Crystal	Symmetry	Case	Theory	Net moment [μB per atom]	experiment
rhombohedral CsOsF6	R-3m	uniaxial [1-100] strain of +1%, laterally clamped	r²SCAN	0.4	-
TiFePt2	I4/mmm	-	optB86b-vdW	0.6	-
B20 MnGe	-	-	PBEsol	0.9	saturation moment per atom 1 μB (cubic B20 (FeSi type), ceramic, high-field magnetisation)
MgVS2	C2/m	-	LDA	0.0	-